{"formula": "C54 titanium disilicide", "case": "(010)-oriented surface, d_slab = 6.2 Å", "xc": "DFT-PBE", "work function [eV]": 4.67, "lab value": "TiSi2 (Fddd): work function = 3.95 eV"}
{"formula": "NiH", "sg": "Fm-3m", "case": "(001) surface, 5.6 Å film", "xc": "WC", "work function [eV]": 4.92}
{"formula": "cubic YHg", "sg": "Pm-3m", "case": "(110)-oriented surface, d_slab = 15.6 Å", "xc": "WC", "work function [eV]": 2.78}
{"formula": "orthorhombic ordered W0.6Mo0.4", "sg": "Fmmm", "case": "(010)-oriented surface, d_slab = 4.4 Å", "xc": "DFT (LDA)", "work function [eV]": 4.57}
{"formula": "ordered Sn1.5Ge1.5H", "case": "two-dimensional (2D) nanosheet, outermost H replaced by Br", "xc": "DFT-r2SCAN", "work function [eV]": 5.55}
{"formula": "orthorhombic ordered Mg0.5Hg0.25Zn0.25O", "sg": "Amm2", "case": "(010)-oriented surface, d_slab = 4.0 Å", "xc": "DFT-PBE", "remark": "doubtful: the cells may differ in a second way, such as a distortion that only some of them made, so their differences needn't come from the stated change", "work function [eV]": 4.76}
{"formula": "columbium", "case": "(110)-oriented surface, d_slab = 11.7 Å", "xc": "DFT (LDA)", "work function [eV]": 4.76, "lab value": "work function = 4.63 eV ((110) face)"}
{"formula": "PdAu", "case": "(001) thin film, ~12 Å thick ({111} of the parent cubic lattice)", "xc": "DFT (LDA)", "work function [eV]": 5.81}